Computed values

formula, space group, system, method, remark, result, measured
InAl2P3, Imm2, "(100) surface, 5.9 Å thick film", r2SCAN, -, E_surf 1.0 J m-2, -
alpha-quartz GeO2, P3221, "(0001) surface, 11.4 Å film", r2SCAN, -, EA 4.5 eV, -
ordered Sn0.5Ge0.5, R-3m, "(0001) surface, H-terminated 7.1 Å slab", PBEsol, -, surface energy referenced to the bulk and molecular H2 0.414 J m-2, -
ordered Sc0.75In0.25N, P4/mmm, -, HSE06, -, computed largest eigenvalue gap in the neighborhood of the Fermi level 1.398 eV; computed energy gap between occupied and unoccupied states 1.398 eV, -
LuAu2In, Fm-3m, "neutral Lu-on-In antisite, 32-atom cell", PBE, -, density of states within about 0.4 eV of the Fermi energy 0.393 states/eV per atom, -
ordered Sc0.5In0.5N, R-3m, "(10-10) surface, 4.7 Å thick film", PBEsol, -, work function 3.7 eV, -
K2Al2ZrO6, R-3m, -, PBE, -, average volume per atom 16 Å3/atom, -
rhombohedral KNbO3, -, -, PBE, -, computed largest eigenvalue gap in the neighborhood of the Fermi level 2.457 eV; computed energy gap between occupied and unoccupied states 2.457 eV, -
Co2NiSi6, I4/mmm, -, r2SCAN, -, DOS at E_F 0.221 states/eV per atom, -
Ni3Al5, P4/mmm, "neutral hydrogen interstitial, 32-atom host supercell", PBEsol, -, maximum change in position of a host atom 0.301 Å, -
HfSn3S8, P-3m1, "sheet, 2 layers", rVV10, -, valence band maximum below the vacuum level 6.8 eV, -
SnS, Pnma, "(010) surface, 6.0 Å thick film", HSE06, -, computed band gap E_g 1.1 eV, bulk SnS (Pnma): band gap = 1.1 eV
W2CoB2, Immm, "(100) surface, 4.7 Å thick film", PBEsol, -, work function 4.7 eV, -
Rh, Fm-3m, "(311) surface, 12.5 Å thick film", PET-OMAD-S (machine-learned potential), -, E_surf 2.7 J m-2, -
L12 TiZn3, Pm-3m, "(111) surface, 11.1 Å film", revPBE, -, density of states within about 0.2 eV of the Fermi energy 0.889 states/eV per atom, -
BCT-ZnO, -, "neutral zinc self-interstitial, +3% biaxial (001) strain, 32-atom supercell, O-rich conditions", PBE+D3(BJ), doubtful: it includes the strain energy of another functional's geometry, E_f 5.1 eV, -
Ni3Al4, C2/m, "(001) surface, 13.5 Å thick film", PBEsol, -, density of states within about 0.2 eV of the Fermi energy 0.529 states/eV per atom, -
cubic BAs, F-43m, -, PBEsol, -, bulk modulus B 141 GPa, bulk modulus = 148 GPa (zinc blende)
Rh2S3, -, "(0001)-oriented film, around 8 Å in thickness", HSE06@PBE, -, computed band gap E_g 0.6 eV, -
ordered Ga0.5Al0.5N, R-3m, -, PBEsol, -, cell length a 2.925 Å; lattice parameter c 14.33 Å; crystallographic density D_x 5.849 g/cc; mean NN distance 2.055 Å; minimum atomic pair distance r_min 2.040 Å, -
ordered Al0.5In0.5P0.25As0.75, Pmm2, -, PBEsol, -, average volume per atom 25 Å3/atom, -
δ-Ni2Al3, P-3m1, -, PBEsol, doubtful: it includes the strain energy of another functional's geometry, heat of formation -0.6 eV/atom, "formation enthalpy = -283 kJ/mol, or -0.586 eV/atom (δ, 298 K)"
ordered Cd0.875Hg0.125Se0.75Te0.25, Amm2, "iodine at the selenium position (site 4 of 4), substitution level 1/12", PBE, doubtful: it includes the strain energy of another functional's geometry, substitutional energy 0.6 eV, -
ThSe3, P21/m, -, r2SCAN+D3(BJ), -, VRH shear modulus G 16.61 GPa; Young's modulus (Voigt–Reuss–Hill average) 42.33 GPa; Voigt-Reuss-Hill Poisson ratio ν_VRH 0.274, -